DFT results

Compound & Symmetry & System & Theory & Remark & Result & measured \\
\hline
Rh7Al & Fm-3m & - & PET-OMat-S (machine-learned potential) & - & formation energy per atom -0.27 eV atom⁻¹ & - \\
Ba2UZnO6 & Fm-3m & - & HSE06 & - & mean atomic volume 14.8 Å³/atom & - \\
simple cubic As & - & - & LDA & - & mean atomic volume 19.1 Å³/atom & As (R-3m): volume 21.33 Å³/atom (78 K, diffraction) \\
C10 Hg1 Mn2 O10 & P-1, triclinic & P = 4.5 GPa & rev-vdW-DF2 & - & direction-averaged hole mass mh (harmonic mean) 2.746 m_0 & - \\
C1 O2 & P4_2/mnm, tetragonal & P = 4 GPa & PBEsol+D3 & - & theoretical band gap Eg 6.27 eV & - \\
Ag2 Mn2 Se6 Ti1 & P-31m, trigonal & - & r2SCAN & - & electronic DOS in a window of about ±0.4 eV centered on the Fermi energy 0.381 states/eV per atom; spin polarization ratio near the Fermi energy 87.17 %; largest on-site spin moment 3.798 μB & - \\
rutile-type RuO2 & - & -1% (001) biaxial strain & r2SCAN & - & strain along the (001) plane normal 0.724 % & - \\
BaAu2Si & P63/mmc & - & LDA & doubtful: the average over energy may be far from the value at the Fermi level itself, and can even change the other way & electronic DOS in a window of about ±0.2 eV centered on the Fermi energy 0.438 states/eV per atom & - \\